Calculated properties

Measurements on MoN (B1, Fm-3m) find a = 4.25 Å (film, approximate, from (200) spacing, ion beam deposited). Measurements on MoN (hexagonal) find a density of 9.2 g/cm³ (298 K). B1-MoN was studied in DFT-PBEsol, where its calculated density equals 9.218 g/cm³, its avg. NN distance r_NN equals 2.148 Å, its unit cell dimension a equals 4.295 Å and its average of the 6 shortest interatomic distances from the Mo site equals 2.148 Å.

Within DFT-PBE, Y3Sc2AlN6 (Cm, no. 8) (remark: doubtful: it includes the strain energy of another functional's geometry) is found to have a formation enthalpy of -1.8 eV/atom.

Within DFT-PBE, Ca2ZrHfO6 (P4/mmm, no. 123) is found to have a lowest zone-centre optic mode frequency (negative when imaginary) of -165.2 cm-1.

When unstrained AlP (F-43m) is measured, the bulk modulus is 95 GPa. Within DFT-PBEsol, AlP (R-3m) (on the lattice of GaP) is found to have a bulk elastic modulus of 89 GPa.

MnCoSn2 (Fm-3m, no. 225) (-0.8% (111) biaxial strain) was studied in LAK (remark: not the ground state), where its magnetization M equals 1.2 Bohr magnetons per atom.

Within LAK, an isolated sheet of InTe is found to have a computed electronic band gap of 1.6 eV.

Within MACE-MPA-0 (machine-learned potential), IrSe2 (P-3m1, no. 164) (remark: doubtful: it includes the strain energy of another functional's geometry) is found to have a formation enthalpy of -0.3 eV/atom.

Within PBE+D3(BJ), TaSbCl (P3m1, no. 156) is found to have a unit cell dimension a of 3.149 Å, a unit cell dimension c of 7.494 Å, a calculated density of 8.726 g/cm³, an avg. NN distance r_NN of 2.671 Å, a shortest Sb–neighbor distance in the first coordination shell of 2.961 Å and a largest Sb–ligand distance in the first coordination shell of 3.149 Å.

Experiment gives WMoS2Se2 (alloy, P63/mmc) an optical gap of 1.74 eV (nanostructure, UV-Vis absorbance). WMoS2Se2 (P3m1) was studied in PBE0@PBE, where its computed direct gap E_g,dir equals 2.799 eV.

Within DFT (LDA), La2RuAlO6 (P4/mmm, no. 123) (pressurized to 4 GPa) is found to have a volume per atom of 11 Å^3/atom.

Mg2CdZn2O5 (R3m, no. 160) ([0001] axis strained uniaxially by -1.5%) was studied in mBJ, where its electron effective mass m* equals 0.51 m_e.

Within DFT-PBE, MnAgGe (I4/mmm) is found to have a N(E) within ~0.2 eV of E_F of 0.381 states/eV per atom, a spin polarization near the Fermi level of -1.08 % and a largest single-site spin moment (m_max) of 3.266 μB.

In experiments on AlSb (F-43m), the volume is 28.86 Å³/atom (diffraction). B3 AlSb was studied in DFT-PBE, where its volume per atom equals 30 Å^3/atom.

cubic perovskite CsPbF3 ((001)-plane biaxial strain: +1.5%, cell clamped out of plane) was studied in PET-OMAD-S (machine-learned potential), where its strain energy equals 3.190 meV/atom and its average in-plane stress (tensile positive) equals 1.462 GPa.

An isolated sheet of GeSSe was studied in PW91 (remark: without LO-TO splitting), where its ω_max(Γ) equals 352 cm-1.

ordered Sc0.5In0.5N (R-3m, no. 166) (+3.6% (0001) biaxial strain) was studied in DFT-PBEsol, where its unit cell dimension a equals 3.369 Å, its unit cell dimension c equals 15.25 Å, its calculated density equals 6.240 g/cm³, its avg. NN distance r_NN equals 2.305 Å, its shortest Sc–neighbor distance in the first coordination shell equals 2.286 Å and its largest Sc–ligand distance in the first coordination shell equals 2.286 Å.

When Ni (Fm-3m) is measured, the C12 is 154.9 GPa (single crystal, 300 K), the C44 is 118.5 GPa (298 K) and the ordered moment is 0.62 μB (for Ni, neutron scattering). Ni (Fm-3m) was studied in DFT-PBE, where its C12 equals 157.1 GPa, its C44 equals 130.6 GPa and its largest single-site spin moment (m_max) equals 0.673 μB.

Measurements on SiO2 (Cc) find a volume of 14.74 Å³/atom (diffraction). SiO2 (Cc, no. 9) was studied in PBEsol+D3(BJ), where its volume per atom equals 13 Å^3/atom.

Ta2Si2CGe3 (Cmm2, no. 35) was studied in PET-MAD-S 1.6 (machine-learned potential) (remark: without LO-TO splitting), where its ω_max(Γ) equals 751 cm-1.

BaGa2H2 (P-3m1, no. 164) was studied in PET-OMat-S (machine-learned potential), where its formation enthalpy equals -0.4 eV/atom.

Within B3LYP, WSeTe (Amm2, no. 38) (remark: doubtful: it includes the strain energy of another functional's geometry) is found to have an energy per atom referenced to the Pnnm atomic arrangement of 28.94 meV/atom.

HfW2TiO8 (P2/m, no. 10) (+1.2% (001) biaxial strain) was studied in PET-OMat-S (machine-learned potential) (remark: doubtful: it relaxed to a cell whose proportions differ from the given one's by over 8%), where its strain energy equals 2.761 meV/atom and its average in-plane stress (tensile positive) equals 3.078 GPa.

In experiments on unstrained GaAs (F-43m), the band gap is 1.35 eV (direct). Within GW (G0W0@PBE), zinc-blende GaAs (F-43m) (-1% biaxial strain in the (001) plane) is found to have a computed direct gap E_g,dir of 0.933 eV.

Within DFT-PBE, PrMnCo (Ima2, no. 46) (+2.4% (001) biaxial strain) is found to have a spin polarization near the Fermi level of 0.65 %, a largest single-site spin moment (m_max) of 2.441 μB, a strain energy of 13.49 meV/atom and an average in-plane stress (tensile positive) of 1.975 GPa.

MnFe2Co (Cmmm) (+3% biaxial strain in the (100) plane) was studied in DFT-PBEsol (remark: doubtful), where its strain energy equals 16.77 meV/atom.

TaZrN2 (P3m1) was studied in r2SCAN+rVV10, where its N(E) within ~0.2 eV of E_F equals 0.677 states/eV per atom and its average Fermi velocity equals 3.012 10⁵ m/s.

Mg2ZnO3 (Immm, no. 71) was studied in PBE0@PBE, where its computed electronic band gap equals 5.5 eV.

An isolated sheet of ordered Zn0.5Cd0.5Cl2 was studied in DFT-PBEsol, where its avg. NN distance r_NN equals 2.488 Å, its vertical distance between the top and bottom atoms equals 2.838 Å, its unit cell dimension a equals 3.661 Å, its unit-cell parameter b equals 6.400 Å and its average of the 6 shortest interatomic distances from the Zn site equals 2.473 Å.

In the lab, AgAlTe2 (I-42d) shows a volume of 29.31 Å³/atom (diffraction). Within DFT-PBE, AgAlTe2 (P-3m1, no. 164) is found to have a volume per atom of 25 Å^3/atom.

Within DFT-HSE06, Ba2Sc4HfZrO12 (Pm, no. 6) (pressurized to 8 GPa) is found to have a computed direct gap E_g,dir of 5.372 eV.

PbCd2Se3 (P-3m1) was studied in DFT-HSE06, where its computed electronic band gap equals 0.7 eV.

When unstrained Ta2O5 (Amm2) is measured, the band gap is 4.0 eV (powder, diffuse reflectance). Within DFT-PBE, Ta2O5 (Cmmm, no. 65) ([100] axis strained uniaxially by +1.5%) is found to have a computed direct gap E_g,dir of 2.732 eV.